Calculated properties

We ran DFT-r2SCAN on CaBePCl (space group #164) and found that its theoretical density is 2.35 g/cm³, its energy relative to competing phases is 36 meV per atom and its atomization energy per atom is 4.17 eV/atom.
We ran DFT-r2SCAN on V2Fe4AlSi (space group R-3m) (no spin) and found that its mean atomic volume is 11.0 A^3/atom.
We ran r²SCANh on LiBO2 (lithium metaborate) (space group #4) and found that its calculated minimum direct band gap is 6.95 eV, its theoretical density is 2.22 g/cm³ and its energy relative to competing phases is 26 meV per atom. Experimentally, LiBO2 (P21/c) has an optical gap of 7.56 eV (vacuum-UV transmission cutoff). Experimentally, LiBO2 (phase not stated) has a density of 2.18 g/cm³ (298 K, monoclinic).
We ran r²SCANh on LiSrP7 (space group #198) and found that its calculated minimum direct band gap is 3.34 eV, its theoretical density is 2.21 g/cm³ and its energy relative to competing phases is 13 meV per atom.
When La2(CN2)3 (space group #167) is calculated with r²SCAN+rVV10, the net magnetization is 0.00 μ_B/atom.
We ran DFT-r2SCAN on LiScPd2 (space group #225) and found that its mean atomic volume is 15.7 A^3/atom.
We ran DFT-HSE06 on LiAu2Cl3 (space group #20) and found that its mean atomic volume is 27.4 A^3/atom.
When CaNi(CN)2 (space group #11) is calculated with r²SCAN+rVV10, the mean atomic volume is 14.8 A^3/atom.
We ran r²SCAN+rVV10 on K2NaYBi2 (space group #115) and found that its mean atomic volume is 37.2 A^3/atom.
When Ta3MoC4 (space group #221) is calculated with DFT-r2SCAN, the net magnetization is 0.00 μ_B/atom.
When CsGaTeS (space group Immm) is calculated with DFT-HSE06, the calculated Eg is 2.15 eV.
When LiAg2VS4 (space group P-42m) is calculated with DFT-r2SCAN, the calculated minimum direct band gap is 0.87 eV.
We ran r²SCAN+rVV10 on HgSi2O4Cl2 (space group #2) and found that its net magnetization is 0.00 μ_B/atom.
We ran DFT-PBE on Heusler ScPd2Al (space group #225) and found that its E_f is -0.94 eV/atom.
We ran DFT-r2SCAN on Rb2HfTeO6 (space group #225) and found that its net magnetization is 0.00 μ_B/atom.
When BaAgBr3 (space group #62) is calculated with HSEsol, the mean atomic volume is 30.1 A^3/atom.